First-principles data

We ran rigid-ion Morse (force field) on BaSrZr2O6 (barium strontium zirconium oxide) [No. 25] (remark: doubtful; without LO-TO splitting) and found that its top zone-centre optical mode is 871 cm-1.

When B1 Ga1 In1 P3 [No. 156] is calculated with RPBE, the cell volume per atom is 20.3 Å³ per atom.

We ran SevenNet-0 (machine-learned potential) on Y2TaNbO8 [P2] and found that its formation energy is -3.21 eV per atom.

In experiments on CaMg2Bi2 (P-3m1), the bulk modulus is 37 GPa (synchrotron XRD in a diamond anvil cell). We ran PET-OMat-S (machine-learned potential) on CaMg2Bi2 [P-3m1] and found that its incompressibility is 34 GPa.

When LiCo7O8 (lithium cobalt oxide) [No. 166] is calculated with DFT-PBE, the net magnetization is 0.20 Bohr magnetons per atom.

We ran DFT-PBE on Cd1 S1 Se1 Zn1 [No. 25] and found that its conduction-band effective mass is 0.11 m₀.

We ran MACE-MPA-0 (machine-learned potential) on Ta2Nb4C3 [C2/m] (C2/m order with 50% unlike pairs) and found that its lowest optical phonon frequency at Γ (imaginary shown as negative) is 113.6 cm-1.

We ran PBE+D3(BJ) on In2Ga2AlSb5 [Imm2] (-1.5% biaxial strain in the (001) plane) and found that its cell volume per atom is 31.2 Å³ per atom.